DFT results

formula	symmetry	theory	V/N [A^3/atom]	experiment
Lu2NbO5(OH)	Pc	r2SCAN	11.4	-
rhombohedral SrCaF$_{4}$	R-3m, #166	vdW-DF3-opt2	14.8	-
cubic perovskite SrIrO$_{3}$	Pm-3m, #221	r2SCAN	12.4	-
tetragonal RbCrCl$_{3}$	I4/mcm, #140	r²SCAN+U+rVV10	24.8	-
K2TeO3	Cm	HSE06	20.8	K2TeO3 (P-3): volume 20.11 Å³/atom (diffraction)
tetragonal barium thorate	I4/mcm, #140	HSE06	18.3	BaThO3 (Pm-3m): volume 17.98 Å³/atom (diffraction)
triclinic LuCuAu$_{2}$Cl$_{6}$	P-1, #2	r2SCAN	25.6	-
Cs2CoSiO4	I-4	PBE	17.5	Cs2CoSiO4 (Cmc21): volume 18.46 Å³/atom (diffraction)
orthorhombic BaOs$_{2}$O$_{6}$	Cmmm, #65	r2SCAN	13.9	-
orthorhombic CsInBr$_{4}$	Ama2, #40	r²SCAN+rVV10	37.3	-
marcasite-type nickel diselenide	-	r2SCAN	18.7	NiSe2 (Pa-3): volume 17.65 Å³/atom (diffraction)
monoclinic K$_{4}$Zr$_{3}$Sn$_{2}$S$_{10}$	C2, #5	r²SCAN+rVV10	25.4	-